Computed values

When tetragonal Ca$_2$As$_2$Te [I4/mmm] is calculated with r2SCAN+rVV10, the Ca 3d partial density of states at the Fermi level per eV per Ca atom is 0.20, the As 4s partial density of states at the Fermi level per eV per As atom is 0.033, the As 4p partial density of states at the Fermi level per eV per As atom is 0.43, the Te 5s partial density of states at the Fermi level per eV per Te atom is 0.00 and the Te 5p partial density of states at the Fermi level per eV per Te atom is 0.016.

We ran r2SCAN+rVV10 on C13H20O2 [Cc] and found that its stiffness matrix element C$_{11}$ is 16.4 GPa, its stiffness matrix element C$_{12}$ is 7.8 GPa, its stiffness matrix element C$_{13}$ is 9.6 GPa, its stiffness matrix element C$_{22}$ is 21.3 GPa, its stiffness matrix element C$_{23}$ is 7.9 GPa and its stiffness matrix element C$_{33}$ is 16.3 GPa.

We ran r2SCAN+U on monoclinic CrSnO$_4$ [C2/m] and found that its stiffness matrix element C$_{46}$ is 5.1 GPa.

We ran r2SCAN on tetragonal SrPdAuIn$_2$ [P4/nmm] and found that its density is 8.50 g/cm^3.

We ran r2SCAN on Ag3(PO4)2 [P-1] and found that its mean Ag Bader volume is 16.9 Å³, its mean P Bader volume is 2.9 Å³ and its mean O Bader volume is 14.2 Å³.

We ran r2SCAN+SOC on monoclinic Cs$_2$Ce$_2$SnS$_6$ [C2/m] and found that its VB spin splitting is 0.00 meV, its valence-band spin-splitting constant is 0.00 eV Å, its conduction-band spin splitting Δ$_c$ is 0.00 meV and its CB spin-splitting coefficient α is 0.00 eV Å.

We ran r2SCAN+rVV10 shifted to the HSE06 gap on Tl10Hg3Cl16 [I4/m] and found that its lowest photon energy with direct absorption coefficient α$_{dir}$ ≥ 1 μm⁻¹ is 3.36 eV, its calculated absorption onset energy minus bandgap is 0.05 eV, its lowest photon energy with direct absorption coefficient α$_{dir}$ ≥ 10 μm⁻¹ is 3.63 eV, its direct optical absorption coefficient α at λ = 589 nm is 0.00 per μm and its η$_{max}$ of an ideal 0.5 μm thick solar cell (direct transitions only) is 1.9 %.

We ran r2SCAN+U on rhombohedral NiPt(BO$_3$)$_2$ [R$\bar{3}$] and found that its Bader partial charge averaged over Ni sites is 1.43 e, its Bader partial charge averaged over Pt sites is 1.73 e, its Bader partial charge averaged over B sites is 2.42 e and its Bader partial charge averaged over O sites is -1.33 e.

We ran r2SCAN on VCrPt2 [Cmmm] and found that its plasma frequency ω$_p$ is 3.79 eV, its √⟨v_F²⟩ is 2.90 ×10⁵ m/s, its ρλ is 11.5 ×10⁻¹⁶ Ω m², its ħω_p,min is 3.44 eV, its max. plasma freq. is 4.37 eV and its resistivity–mean free path product along the best axis is 8.77 ×10⁻¹⁶ Ω m².

When orthorhombic Ac$_3$WO$_7$ [Cmcm] is calculated with r2SCAN+U, the hole effective mass along c is 1.8 m_0, the b-axis hole effective mass is 6.3 m_0 and the hole effective mass along the a axis is 18 m_0.

We ran r2SCAN on Zr3RhZn2 [P4/mmm] and found that its width of the hyperbolic region is 0.00 eV and its mean imaginary dielectric constant ε₂ due to interband transitions at wavelengths of 800 to 2500 nm is 39.

When cubic LiRa$_4$Sb$_3$O$_{12}$ [Im$\bar{3}$m] is calculated with r2SCAN, the distance to the convex hull is 0.0 meV/atom, the cohesive energy E$_c$ is 4.75 eV atom⁻¹, the density is 8.31 g/cm^3 and the formation energy with SOC is -2.283 eV atom⁻¹.

We ran r2SCAN on HoErO2Se [P21/m] (remark: 4f levels left out) and found that its distance to the convex hull is 1 meV/atom and its density is 8.17 g/cm^3.

When GaNbS2 [P-6m2] is calculated with r2SCAN, the 400–700 nm absorption cross section per volume of a sphere in water in the small-particle limit is 13 μm²/μm³ and the 700–1350 nm absorption cross section per volume of a sphere in water in the small-particle limit is 8.8 μm²/μm³.

When hexagonal Y$_6$WTe$_2$ [P$\bar{6}$2m] is calculated with r2SCAN+rVV10, the 4d-projected electron count per Y site in the occupied bands is 2.1, the occupied Y 4d band centre relative to E$_F$ is -1.71 eV, the 5d-projected electron count per W site in the occupied bands is 5.1, the occupied W 5d band centre relative to E$_F$ is -1.45 eV, the 5s-projected electron count per Te site in the occupied bands is 1.6 and the occupied Te 5s band centre relative to E$_F$ is -12.69 eV.

When tetragonal Y$_2$Zr$_2$GaSb [I4mm] is calculated with r2SCAN, the net magnetization is 0.5 Bohr magnetons per atom.

When tetragonal copper bismuth oxide (Bi$_2$CuO$_4$) [I4cm] is calculated with r2SCAN shifted to the HSE06 gap, the lowest photon energy with direct absorption coefficient α$_{dir}$ ≥ 1 μm⁻¹ is 3.35 eV, the calculated absorption onset energy minus bandgap is 0.08 eV, the lowest photon energy with direct absorption coefficient α$_{dir}$ ≥ 10 μm⁻¹ is 3.35 eV, the direct optical absorption coefficient α at λ = 589 nm is 0.00 per μm and the η$_{max}$ of an ideal 0.5 μm thick solar cell (direct transitions only) is 1.9 %.

When triclinic C$_{14}$H$_{10}$S$_5$ [P$\bar{1}$] is calculated with r2SCAN+rVV10, the splitting of the top two valence bands is 0.00 eV.

When monoclinic magnesium tungstate (MgWO$_4$) [P2/c] is calculated with r2SCAN shifted to the HSE06 gap, the n(0) is 2.03, the high-frequency dielectric constant ε$_∞$ is 4.13, the refractive index at 589 nm is 2.09, the birefringence Δn at long wavelengths is 0.076, the double refraction for 589 nm light is 0.081 and the Abbe's number is 26. Experiment gives it a refractive index of 2.0478 (at 633 nm, middle principal value, prism coupler).

When monoclinic ScSe$_2$ [C2/m] is calculated with r2SCAN, the b-axis hole effective mass is 0.23 m_0, the hole mass 24° off the ab-plane normal is 0.44 m_0 and the hole band mass in a direction inclined at 24° to [100] is 2.8 m_0.

We ran r2SCAN+rVV10 on SrP15 [P-1] and found that its bulk modulus K is 31 GPa.

We ran r2SCAN+rVV10 on C20H20I2N8 [P-1] and found that its bulk modulus K is 14 GPa.

When tetragonal Ho$_2$CdGe$_2$ [P4/mbm] is calculated with r2SCAN, the ΔH$_f$ is -0.8 eV atom⁻¹.

We ran r2SCAN on orthorhombic PdInGa$_2$ [Cmcm] and found that its calculated band gap is 0.0 eV.

When tetragonal VPd$_4$Al [P4/mmm] is calculated with r2SCAN+SOC, the magnetocrystalline anisotropy coefficient is 0.18 MJ/m³ and the E$_{MCA}$ is 0.097 meV per magnetic atom.

When orthorhombic NpI$_3$Br [Cmcm] is calculated with r2SCAN+rVV10, the hole effective mass along the a axis is 1.4 m_0 and the b-axis hole effective mass is 2.7 m_0.

We ran r2SCAN+U on KCu4(AsO4)3 [C2/c] and found that its distance to the convex hull is 0.0 meV/atom and its density is 4.76 g/cm^3.

We ran r2SCAN on orthorhombic NaLaGa$_4$S$_8$ [Fddd] and found that its stiffness matrix element C$_{44}$ is 17.5 GPa, its stiffness matrix element C$_{55}$ is 22.0 GPa and its stiffness matrix element C$_{66}$ is 30.6 GPa.

We ran r2SCAN on LaAg7Zn5 [Imm2] and found that its shear elastic modulus is 24.9 GPa, its modulus of elasticity is 68.7 GPa, its Poisson's ratio ν is 0.38, its density is 8.93 g/cm^3, its bulk modulus under hydrostatic loading is 93.4 GPa and its universal anisotropic index is 1.1.

We ran r2SCAN on rhombohedral NaV$_3$O$_6$(SO$_4$)$_2$ [R32] and found that its calculated minimum direct energy gap is 2.38 eV.

We ran r2SCAN on tetragonal Ba$_5$Au$_2$In [I4/mcm] and found that its plasma frequency ω$_p$ is 1.65 eV, its √⟨v_F²⟩ is 2.17 ×10⁵ m/s, its ρλ is 42.7 ×10⁻¹⁶ Ω m², its ħω_p,min is 1.37 eV, its max. plasma freq. is 1.78 eV and its resistivity–mean free path product along the best axis is 38.1 ×10⁻¹⁶ Ω m².

When CaFe2SiC [Cmcm] is calculated with r2SCAN, the largest local spin moment inside an integration sphere is 1.65 Bohr magnetons and the E(best non-AM order) − E(best AM order) is -63 meV per magnetic atom.